Computed values

Task: estimate the spin-polarised G0W0@r2SCAN result for kutnohorite CaMn(CO₃)₂ (start: r²SCAN).
Answer: lowest empty d level relative to the conduction band minimum (G0W0 on top of r²SCAN) 0.00 eV

Task: estimate the DFT-PBE result for orthorhombic TmNiBeSi [Cmcm].
Answer: volume 14.9 Å^3/atom

Q: What does DFT-r2SCAN give for monoclinic La₂NiAu [P2₁/m]?
A: The shear modulus is 11 GPa and the Young's modulus (Y) is 31 GPa.

Task: estimate the DFT-r2SCAN result for tetragonal Li₂ZnSn₅ [I-42d].
Answer: volume 27.1 Å^3/atom

Task: estimate the DFT-HSE06 result for rhombohedral CsAu₃Tl₂P₂ [R-3m].
Answer: calculated band-gap energy 1.06 eV

Task: estimate the PBEsol+U+V (U and V by linear response) result for FeMoCl6 [R3] (element: Mo).
Answer: largest atomic magnetic moment from PBEsol+U+V 3.96 μB

Q: What does r2SCAN+D4 give for monoclinic P₄O₆S₂ [C2/c]?
A: The E_f is -1.45 eV/atom.

Q: What does DFT-r2SCAN give for trigonal LiGeReO₆ [P312]?
A: The magnetization M is 0.00 Bohr magnetons per atom.

Task: estimate the r2SCAN+rVV10 result for hexagonal CsPo [P-62m].
Answer: ρ 5.12 g/cm^3 and atomisation energy per atom 2.52 eV/atom

Task: estimate the r2SCAN+rVV10 result for orthorhombic CsCdAuS₂ [Cmme].
Answer: volume 27.6 Å^3/atom
As measured, CsCdAuS2 (Cmme) has a volume of 27.93 Å³/atom (diffraction).

Task: estimate the DFT-r2SCAN result for orthorhombic Ba₂AuP [Cmcm].
Answer: calculated band-gap energy 0.52 eV

Q: What does DFT-r2SCAN give for orthorhombic KCuNpS₃ [Cmcm]?
A: The E_f is -1.55 eV/atom.

Task: estimate the DFT-r2SCAN result for hexagonal Os₄Pt [P6₃/mmc].
Answer: volume 14.3 Å^3/atom

Task: estimate the DFT-r2SCAN result for L21 SmCu₂In.
Answer: E_f -0.36 eV/atom

Task: estimate the DFT-HSE06 result for monoclinic CsSr₂ReO₆ [Pc].
Answer: calculated minimum direct band gap 3.47 eV

Q: What does DFT-r2SCAN give for tetragonal perovskite RbTaO3 [P4mm]?
A: The ρ is 7.86 g/cm^3, the decomposition energy ΔEd (compound minus competing phases) is 21 meV atom⁻¹ and the atomisation energy per atom is 6.28 eV/atom.